DFT results

C$_6$Cl$_2$N$_2$S$_4$ (P2$_1$/c, #14), (001) in-plane biaxial strain of +2.4% / r2SCAN+D4 (remark: doubtful) / electron effective mass 1.65 electron masses
AgBSe$_2$ (I-42d, #122) / M08-HX / calculated band gap 4.68 eV
Fe2Pt3Pd7 (C2/m), on the lattice of Fe2Pt3Ni7 / hybrid DFT (HSE06) / magnetic moment 0.89 μB per atom
C$_6$H$_{12}$N$_2$PdS$_4$ (P-1, #2), (100) in-plane biaxial strain of -2% / r2SCAN+D3(BJ) (remark: doubtful) / electron effective mass 6.03 electron masses
carbon diselenide (Pa-3, #205), P = 2 GPa / rVV10 / volume 25.2 Å³ per atom
Nb$_6$NiGa (Pm-3, #200) / SevenNet-0 (machine-learned potential) / volume 17.0 Å³ per atom
ordered Hf$_{0.75}$Ti$_{0.25}$P (P-6m2, #187), P-6m2 ordered phase, 0% dissimilar pairs / DFT-PBEsol / density of states within about 0.4 eV of the Fermi level 0.302 states/eV per atom / energy relative to the P3m1 order 1.411 meV/atom
V2CuAl2Ga (I4/mmm) / PET-OMat-S (machine-learned potential) / bulk modulus 128 GPa
ordered Ta$_{0.125}$Nb$_{0.875}$ (I4/mmm, #139) / RPA@r2SCAN (remark: doubtful: it includes the strain energy of another functional's geometry) / formation energy 0.00 eV per atom
C4H15B11Br6Si (P-1) / r2SCAN+rVV10 / volume 13.2 Å³ per atom; vs measured: volume 13.51 Å³/atom (150 K, diffraction)
Rh$_4$CuAl$_5$ (P4/mmm, #123), (001) biaxial strain, ε$_∥$ = +2.4%, ε$_⊥$ = 0 / SOGGA11 (remark: doubtful) / density of states within about 0.2 eV of the Fermi level 0.345 states/eV per atom
lithium disulfide (P6$_3$/mmc, #194) / DFT-PBEsol / electron effective mass 0.52 electron masses
Bi$_2$Si$_2$O$_7$ (C2/m, #12) / DFT (LDA) / electron effective mass 0.76 electron masses
W$_5$Mo$_7$ (P2/m, #10) / PET-OMat-S (machine-learned potential) (remark: without LO-TO splitting) / highest zone-center phonon 248 cm⁻¹
Mn$_5$Fe$_2$Ni$_7$ (P4/mmm, #123), (001) in-plane biaxial strain of +3.6% / DFT-PBEsol / volume 12.0 Å³ per atom
Pt$_4$Co$_4$Ga (I4/mmm, #139) / DFT-PBEsol / magnetic moment 0.88 μB per atom
MgCdCu$_3$Ga (P6$_3$mc, #186) / PET-OMAD-S (machine-learned potential) / bulk modulus 98 GPa
C$_{20}$H$_{20}$AsF$_6$O$_4$S$_{12}$ (P-1, #2), P = 3 GPa / OFR2 / density of states within about 0.4 eV of the Fermi level 0.067 states/eV per atom
In$_4$Al$_2$Sb$_3$As$_3$ (P-4m2, #115), (001) in-plane biaxial strain of +2.4% / M08-HX / calculated smallest direct gap 2.475 eV / median energy of the optical transitions 6.140 eV
Sc5HfN6 (C2/m), -1.5% uniaxial strain along [100] / DFT-PBEsol / density of states within about 0.4 eV of the Fermi level 0.120 states/eV per atom / energy relative to the unstrained cell 3.428 meV/atom / uniaxial stress, positive in tension -6.371 GPa
rock-salt YN (Fm-3m), -1.5% biaxial strain in the (111) plane / BEEF-vdW / volume 14.5 Å³ per atom; vs measured: unstrained YN (Fm-3m): volume 14.50 Å³/atom (diffraction)
C$_3$H$_6$N$_8$ (P-1, #2), (001) in-plane biaxial strain of +2% / r2SCAN+D4 / energy relative to the unstrained cell 0.821 meV/atom / mean in-plane stress, positive in tension 0.738 GPa
ordered WMo$_2$Al$_{0.5}$Ga$_{0.5}$ (P-1, #2), Pmmm atomic arrangement / DFT-PBEsol / volume 15.0 Å³ per atom
NiV$_2$Si$_2$ (P4/mbm, #127) / DFT-PBEsol (remark: doubtful: two programs disagree under PBEsol) / extinction coefficient at 589 nm 2.901